{"formula": "YWB4", "sg": "P6/mmm", "xc": "PET-OMat-S (machine-learned potential)", "elastic tensor component C44 [GPa]": 214.3, "Voigt-Reuss-Hill Poisson ratio ν_VRH": 0.190, "longitudinal wave velocity of the polycrystalline aggregate [km/s]": 7.521, "S-wave velocity of the polycrystalline material [km/s]": 4.653, "Debye temperature derived from elastic moduli [K]": 706.5}
{"formula": "ScZrCuZn intermetallic", "sg": "P4mm, #99", "xc": "r²SCAN", "V/N [A^3/atom]": 17.8}
{"formula": "In4N2PAs", "sg": "I-4, #82", "case": "+3% biaxial strain in the (001) plane", "xc": "r²SCAN", "out-of-plane strain normal to (001) [%]": -4.060}
{"formula": "PbSn2S2Se", "sg": "Cmc21, #36", "xc": "LDA", "remark": "doubtful: it includes the strain energy of another functional's geometry", "ΔEf [eV atom⁻¹]": -0.47}
{"formula": "Hg6SSe2Te3", "sg": "Pm", "xc": "HISS", "V/N [A^3/atom]": 31.0}
{"formula": "Pb6S3Se2Te", "sg": "P3m1, #156", "xc": "MACE-MPA-0 (machine-learned potential)", "V/N [A^3/atom]": 36.8}
{"formula": "Ag2AlBS4", "sg": "I-4, #82", "case": "-0.75% biaxial strain in the (001) plane", "xc": "PBEsol0", "computed direct gap Eg,dir [eV]": 4.013}
{"formula": "Fe4CoNiB4 (iron cobalt nickel boride)", "sg": "C2/m, #12", "xc": "HSE03", "V/N [A^3/atom]": 9.2}
{"formula": "Cs2AcLaSe4 (cesium actinium lanthanum selenide)", "sg": "P2/m, #10", "xc": "rev-vdW-DF2", "computed band-gap energy [eV]": 2.16}
{"formula": "AgGa3 intermetallic", "sg": "P4/mmm, #123", "xc": "r²SCAN", "lowest optical phonon frequency at Γ (imaginary shown as negative) [1/cm]": -30.60}
{"formula": "NbAu2", "sg": "P6/mmm", "case": "at 8 GPa", "xc": "HSE06", "computed band-gap energy [eV]": 0.00}
{"formula": "NiRhAl2 intermetallic", "sg": "I-4m2, #119", "xc": "MACE-MPA-0 (machine-learned potential)", "elastic tensor component C11 [GPa]": 189.1, "elastic tensor component C12 [GPa]": 226.5, "elastic tensor component C13 [GPa]": 119.3, "elastic tensor component C33 [GPa]": 264.1, "elastic tensor component C44 [GPa]": 55.75}
{"formula": "YAgTe2 (yttrium silver telluride)", "sg": "P-3m1, #164", "xc": "r²SCAN", "lowest optical phonon frequency at Γ (imaginary shown as negative) [1/cm]": 45.03}
{"formula": "rock-salt CdSe", "case": "+1% biaxial strain in the (001) plane", "xc": "HSE06", "elastic strain energy [meV/atom]": 1.752, "average in-plane stress (tensile positive) [GPa]": 1.187}
{"formula": "CdTe (cadmium telluride)", "case": "at 2 GPa", "xc": "PET-OMAD-S (machine-learned potential)", "V/N [A^3/atom]": 32.8, "measured": "CdTe (F-43m) at ambient pressure: volume = 34.01 Å³/atom (diffraction)"}
{"formula": "Ga5As4Bi", "sg": "Imm2, #44", "xc": "PBEsol", "V/N [A^3/atom]": 24.3}
{"formula": "MgRhCu2 intermetallic", "sg": "P4/mmm, #123", "xc": "LDA", "V/N [A^3/atom]": 12.6}
{"formula": "TiInSi", "sg": "Cmcm", "xc": "PET-OMAD-S (machine-learned potential)", "ΔEf [eV atom⁻¹]": -0.32}
{"formula": "FrTl2TaO4 (francium thallium tantalum oxide)", "sg": "I-42m, #121", "xc": "PET-MAD-S 1.6 (machine-learned potential)", "remark": "without LO-TO splitting", "highest-frequency Γ mode without LO–TO splitting [1/cm]": 829}
{"formula": "Sc6RhP2 (scandium rhodium phosphide)", "sg": "P-62m, #189", "xc": "HSE06", "lowest optical phonon frequency at Γ (imaginary shown as negative) [1/cm]": 78.34}
{"formula": "Fr2AuCl5 (francium gold chloride)", "sg": "P4/mmm, #123", "xc": "r²SCAN", "remark": "doubtful: it relaxed to a cell whose proportions differ from the given one's by over 8%", "elastic tensor component C33 [GPa]": 24.04, "elastic tensor component C44 [GPa]": 2.82, "Voigt-Reuss-Hill Poisson ratio ν_VRH": 0.321, "longitudinal wave velocity of the polycrystalline aggregate [km/s]": 1.908, "S-wave velocity of the polycrystalline material [km/s]": 0.979, "Debye temperature derived from elastic moduli [K]": 98.03}
{"formula": "WTaRuNi intermetallic", "sg": "Pmmm, #47", "xc": "AM05", "V/N [A^3/atom]": 14.0}
{"formula": "Cs2BaCa2Se4 (cesium barium calcium selenide)", "sg": "C2/m, #12", "xc": "AM05", "electron effective mass m* [mₑ]": 0.30}
{"formula": "In5NP2As2", "sg": "R3m", "xc": "r²SCAN", "V/N [A^3/atom]": 24.7}
{"formula": "SrPtCuZn intermetallic", "sg": "R3m, #160", "xc": "r²SCAN", "lowest optical phonon frequency at Γ (imaginary shown as negative) [1/cm]": 68.58}
{"formula": "PbTe2", "sg": "I4/mcm", "case": "+2.25% shear strain between [110] and [001]", "xc": "LDA", "computed band-gap energy [eV]": 0.00}
{"formula": "NaYSSe", "sg": "R3m, #160", "xc": "PBEsol", "Debye temperature derived from elastic moduli [K]": 312.3}
{"formula": "BaLa2HfO6 (barium lanthanum hafnium oxide)", "sg": "R3, #146", "case": "on the lattice of SrLa2HfO6", "xc": "PBEsol", "average nearest-neighbor distance [Å]": 2.173, "average Ba-site bond length (6 nearest neighbors) [Å]": 2.615}
{"formula": "MoZn2Al intermetallic", "sg": "P4/mmm, #123", "case": "+3% shear strain between [100] and [001]", "xc": "LDA", "lowest optical phonon frequency at Γ (imaginary shown as negative) [1/cm]": 166.4}
{"formula": "Cu2Ge (copper germanide)", "sg": "Fm-3m, #225", "xc": "WC", "lowest optical phonon frequency at Γ (imaginary shown as negative) [1/cm]": 152.0}
{"formula": "Na2CaGeCl6", "sg": "R3, #146", "case": "-0.75% biaxial strain in the (0001) plane", "xc": "PBEsol", "V/N [A^3/atom]": 25.1}
{"formula": "CaZnGe (calcium zinc germanide)", "sg": "P4/nmm, #129", "xc": "PBEsol", "remark": "without LO-TO splitting", "highest-frequency Γ mode without LO–TO splitting [1/cm]": 208}